Q: What does PBE give for trigonal rhodium aluminide (RhAl) [P3m1]?
A: The DOS within ~0.2 eV of E_F is 0.701 states/eV per atom and the mean Fermi speed is 4.633 10⁵ m/s.

Q: What does SevenNet-0 (machine-learned potential) give for trigonal NaAg2Br2I [P3m1] (+2% biaxial strain in the (11-20) plane)?
A: The cell volume per atom is 28.0 Å³ per atom.

Task: estimate the PBE+U result for orthorhombic Sr2LaNiO5 [Cmc21].
Answer: cell volume per atom 16.8 Å³ per atom

Task: estimate the PBE result for cubic boron arsenide [F-43m].
Answer: E_form -0.02 eV/atom

Q: What does rev-vdW-DF2 give for Y2AuAlSe5 [P3m1]?
A: The lattice constant a is 4.040 Å, the c-axis lattice parameter is 15.65 Å, the mass density is 5.980 g/cm3 and the mean nearest-neighbour (NN) spacing is 2.709 Å.

Q: What does PBE give for monoclinic CoNi3Si4 [Pm] (+3% uniaxial strain along [010], other dimensions held)?
A: The mean nearest-neighbour (NN) spacing is 2.294 Å, the shortest Co–neighbor distance in the first coordination shell is 2.278 Å and the longest center-to-vertex distance in the Co coordination polyhedron is 2.381 Å.

Q: What does LDA give for InAlO3 [R32] (+2.25% uniaxial strain along [1-100])?
A: The electron effective mass is 0.26 mₑ.

Task: estimate the r2SCAN+rVV10 result for W3MoTe8 [P-6m2].
Answer: bulk modulus 40 GPa

Task: estimate the rev-vdW-DF2 result for monoclinic Pb4S2SeTe [Pm] (remark: doubtful).
Answer: directional harmonic mean hole mass ⟨1/m_h*⟩⁻¹ 0.362 mₑ

When Ta2Si (I4/mcm) is measured, the formation enthalpy is -125.6 kJ/mol (298 K).
Q: What does r²SCAN give for trigonal ditantalum silicide (Ta2Si) [P-3m1] (remark: doubtful: it includes the strain energy of another functional's geometry)?
A: The E_form is 0.00 eV/atom.

Experimentally, NiSi (Pnma) has a volume of 12.09 Å³/atom (diffraction).
Task: estimate the PBE result for hexagonal nickel monosilicide (NiSi) [P63/mmc] (started as NiAs type).
Answer: cell volume per atom 12.9 Å³ per atom

Task: estimate the PBE+D3(BJ) result for trigonal W3NbS4Te4 [P3m1] (+2.4% biaxial strain in the (0001) plane, other dimensions held) (remark: doubtful).
Answer: DOS within ~0.4 eV of E_F 0.242 states/eV per atom

Task: estimate the LAK result for tetragonal barium iron tantalate (Ba2FeTaO6) [P4/mmm] (remark: not the ground state; doubtful: it includes the strain energy of another functional's geometry).
Answer: E_form -2.95 eV/atom

Q: What does r²SCAN give for IrSi2 [Fm-3m] (+2.4% uniaxial strain along [001], other dimensions held)?
A: The mean nearest-neighbour (NN) spacing is 2.479 Å, the shortest Si–neighbor distance in the first coordination shell is 2.479 Å and the longest center-to-vertex distance in the Si coordination polyhedron is 2.479 Å.

Task: estimate the PBE result for monoclinic HfZrTiSiO8 [P2] (-2% biaxial strain in the (100) plane) (remark: doubtful).
Answer: directional harmonic mean hole mass ⟨1/m_h*⟩⁻¹ 2.601 mₑ

In the lab, Fe (Fm-3m) shows a C11 of 154 GPa (γ (fcc), single crystal, 1428 K, adiabatic, approximate), a C12 of 122 GPa (fcc, 1428 K) and a C44 of 77 GPa (γ (fcc), single crystal, 1428 K, adiabatic, approximate).
Q: What does CHGNet 0.3.0 (machine-learned potential) give for austenite (iron) (remark: not the ground state)?
A: The C11 is 31.63 GPa, the C12 is 53.25 GPa and the C44 is 67.36 GPa.